Computed values

| compound | space group | system | lab value | functional | remark | result |
|---|---|---|---|---|---|---|
| ordered GeS<sub>0.25</sub>Se<sub>0.75</sub> | P2<sub>1</sub>, no. 4 | -1.2% uniaxial strain parallel to [010] | GeS0.25Se0.75 (alloy, Pnma): band gap 1.27 eV (nanostructure, diffuse reflectance) | HSE06@PBE | - | calculated energy gap 1.16 eV |
| MoSbBr | P-6m2, no. 187 | - | - | rev-vdW-DF2 | - | calculated energy gap 0.00 eV |
| TiSiN<sub>2</sub>O | Cc, no. 9 | - | - | SevenNet-0+D3(BJ) (machine-learned potential) | - | G<sub>H</sub> 38.87 GPa; Hill-averaged Young's modulus 101.4 GPa; Poisson's ratio (Voigt–Reuss–Hill average) 0.304; polycrystalline longitudinal sound velocity 7.001 km/s; polycrystalline transverse sound velocity 3.717 km/s; elastic-constant Debye temperature T<sub>D</sub> 511.1 K |
| cesium molybdenum cadmium fluoride (Cs<sub>2</sub>MoCdF<sub>6</sub>) | Fm-3m, no. 225 | - | - | r²SCAN | doubtful | bulk elastic modulus 43 GPa |
| ScBN<sub>2</sub> | R3, no. 146 | - | - | DFT-LDA | doubtful: it includes the strain energy of another functional's geometry | formation energy from the elements -1.40 eV atom⁻¹ |
| lanthanum yttrium oxide (LaY<sub>3</sub>O<sub>6</sub>) | R3, no. 146 | ε<sub>biax</sub> = +2.4% in the (0001) plane | - | GGA-PBEsol | - | mean atomic volume 15.2 Å3/atom |
| TiSSe | - | 2D sheet | - | PET-OMAD-S (machine-learned potential) | without LO-TO splitting | ω<sub>max</sub>(Γ) 366 cm^-1 |
| tantalum pentoxide | Pmm2, no. 25 | -0.8% uniaxial strain parallel to [010] | unstrained Ta2O5 (Amm2): band gap 4.0 eV (powder, diffuse reflectance) | GGA-PBEsol | - | calculated min. direct gap 2.622 eV |
| yttrium zirconium oxide (Y<sub>2</sub>ZrO<sub>5</sub>) | Pnma, no. 62 | +1% uniaxial strain parallel to [001] | - | GGA-PBEsol | - | distance from O to its farthest first-shell neighbor 2.365 angstrom; average transverse strain -0.264 % |
| Ti<sub>2</sub>N<sub>2</sub>O | Cmc2<sub>1</sub>, no. 36 | - | - | GGA-PBE | - | calculated min. direct gap 2.131 eV |
| calcium aluminum tin oxide (CaAl<sub>2</sub>SnO<sub>6</sub>) | R32, no. 155 | 10 GPa | - | vdW-DF-cx | - | average electron effective mass 0.33 mₑ |
| lanthanum titanium aluminum oxide (LaTiAl<sub>2</sub>O<sub>6</sub>) | I-42m, no. 121 | 1.5 GPa | - | GGA-PBEsol | - | net magnetic moment μ 0.10 μ_B/atom |
| ordered CoGe<sub>0.25</sub>Si<sub>0.75</sub> | R3, no. 146 | -1% uniaxial strain parallel to [11-20] | - | GFN1-xTB (tight binding) | - | mean atomic volume 11.6 Å3/atom |
| gallium aluminum oxide (GaAlO<sub>3</sub>) | Cm, no. 8 | +1.5% uniaxial strain parallel to [100] | - | GGA-PBE | doubtful | m<sub>h</sub>* (harmonic average over directions) 4.182 mₑ |
| ordered Ge<sub>0.5</sub>Sn<sub>0.5</sub>Se<sub>2</sub> | - | 2D sheet | - | PBE+D3(BJ) | - | lowest Γ-point phonon frequency excluding acoustic modes (imaginary reported as negative) 68.02 cm^-1 |
| cubic perovskite strontium titanate | - | (001) biaxial strain, ε<sub>∥</sub> = +1.5%, ε<sub>⊥</sub> = 0 | unstrained SrTiO3 (Pm-3m): electronic permittivity 6.1 (from refractive index squared) | GGA-PBE | - | lowest Γ-point phonon frequency excluding acoustic modes (imaginary reported as negative) -208.2 cm^-1; ⟨ε<sub>∞</sub>⟩ 6.425 |
| HfZr | P-6m2 | - | - | GGA-PBEsol | - | lowest Γ-point phonon frequency excluding acoustic modes (imaginary reported as negative) 79.73 cm^-1 |
| vanadium tin sulfide (VSnS<sub>4</sub>) | Cmmm, no. 65 | 1 GPa | - | GGA-PBEsol | - | distance from S to its farthest first-shell neighbor 2.872 angstrom; relative change in volume ΔV/V<sub>0</sub> -1.114 % |
| In<sub>2</sub>AlNAs<sub>2</sub> | Imm2, no. 44 | +1.2% [001]/[010] shear strain | - | SCAN | - | DOS near E<sub>F</sub> (about ±0.2 eV) 0.052 states/eV per atom |
| cerium monosilicide | Pnma, no. 62 | -3% uniaxial strain parallel to [010] | - | GGA-PBE | - | distance from Ce to its farthest first-shell neighbor 3.238 angstrom; average transverse strain 0.778 % |
| Li2TaNbO6 | R-3 | +1.6% uniaxial strain along [0001] | - | MACE-MPA-0 (machine-learned potential) | - | mean atomic volume 11.1 Å3/atom |
| intermetallic W<sub>2</sub>NbAl<sub>9</sub> | P-1, no. 2 | - | - | SCAN | doubtful: it includes the strain energy of another functional's geometry | formation energy from the elements -0.26 eV atom⁻¹ |
| intermetallic PdCoNi<sub>6</sub> | P4/mmm, no. 123 | - | - | GGA-PBE | doubtful: it includes the strain energy of another functional's geometry | formation energy from the elements 0.03 eV atom⁻¹ |
| potassium cadmium phosphide (KCd<sub>4</sub>P<sub>3</sub>) | R-3m, no. 166 | - | - | PBEsol+D3(BJ) | - | calculated energy gap 0.00 eV |